{"formula": "Mo2Se3Te", "sg": "P3m1", "case": "+0.8% biaxial strain in the (0001) plane", "xc": "rev-vdW-DF2", "V/N [Å³/atom]": 21.9}
{"formula": "Ni3 Pd1 Si4", "sg": "#6", "case": "(001) biaxial strain, ε = +3%", "xc": "GFN1-xTB (tight binding)", "remark": "doubtful: it relaxed to a cell whose proportions differ from the given one's by over 8%", "E(ε) − E(0) [meV per atom]": 9.882, "average of the two in-plane principal stresses (tension taken as positive) [GPa]": 3.464}
{"formula": "Bi1 Li2 Nb1 O6", "sg": "#146", "case": "(0001) biaxial strain, ε = +2.4%", "xc": "PW91", "calculated E_g (direct) [eV]": 1.404}
{"formula": "O1 Ti6", "sg": "#162", "xc": "GFN1-xTB (tight binding)", "V/N [Å³/atom]": 15.8, "measured": "volume = 15.43 Å³/atom (diffraction)"}